Formula, Symmetry, Functional, Result, experimental value
RaBaPbTeO₆, P2₁/m, HSE06, calculated minimum direct band gap 4.06 eV; mass density 8.01 g cm⁻³; formation energy with respect to competing phases -1 meV per atom, -
PbMg₆O₈, Cmmm, HSE06, calculated minimum direct band gap 3.55 eV, -
IrTe₆Br₃, R3̄c, HSE06, calculated minimum direct band gap 1.82 eV, -
KCrO2, R-3m, HSE06, calculated minimum direct band gap 4.92 eV, -
ordered CsIn₀.₅Al₀.₅F₃, Fm3̄m, HSE06, calculated minimum direct band gap 5.74 eV, -
Mn3Ti3O8, P21/c, r2SCAN+U, calculated minimum direct band gap 1.08 eV, -
cubic spinel zinc gallium oxide, -, HSE06, calculated minimum direct band gap 4.61 eV, -
Hf₃Ni₃Sb₄, Cm, r2SCAN+rVV10, calculated minimum direct band gap 0.79 eV, -
Cs2ZrI6, Fm-3m, r2SCAN+rVV10, calculated minimum direct band gap 2.04 eV, -
Cs₂MnO₃, C2/c, r2SCAN+U, calculated minimum direct band gap 2.43 eV, -
PbSbF₉, C2/c, HSE06, calculated minimum direct band gap 4.38 eV, -
Ca₂TiSnO₆, R3, r2SCANh, calculated minimum direct band gap 4.71 eV; mass density 4.50 g cm⁻³; formation energy with respect to competing phases 59 meV per atom, -
Be₃CrO₅H, P3̄m1, r2SCAN+rVV10, calculated minimum direct band gap 2.54 eV, -
SrTaO2N, P212121, r2SCANh, calculated minimum direct band gap 2.05 eV; calculated band gap with SOC 1.98 eV; mass density 8.00 g cm⁻³; formation energy with respect to competing phases 5 meV per atom, "SrTaO2N (tetragonal perovskite, I4/mcm): band gap = 2.1 eV (powder, diffuse reflectance)"
LiRhGe₂O₆, C2/c, r2SCAN, calculated minimum direct band gap 2.02 eV, -
AuICl, C2/c, HSE06, calculated minimum direct band gap 1.24 eV, -
LaCuCdAs₂, P3m1, HSE06, calculated minimum direct band gap 1.25 eV, -
Ba₂InI₃F₂, I4/mmm, HSE06, calculated minimum direct band gap 1.98 eV, -
KNaTiO₃, C2/c, HSE06, calculated minimum direct band gap 5.52 eV; mass density 3.04 g cm⁻³, -
BaAc₂S₄, I4̄2d, HSE06, calculated minimum direct band gap 3.37 eV, -
chalcopyrite copper aluminium ditelluride, -, PBE, calculated minimum direct band gap 1.01 eV, band gap = 2.06 eV
LuO(IO₃), C2/m, HSE06, calculated minimum direct band gap 4.16 eV; mass density 6.93 g cm⁻³; formation energy with respect to competing phases 33 meV per atom, -
Ba₂ScPaO₆, C2/m, r2SCAN, calculated minimum direct band gap 3.81 eV, -
Nb₄O₅, P4₂/nmc, r2SCAN, calculated minimum direct band gap 0.39 eV, -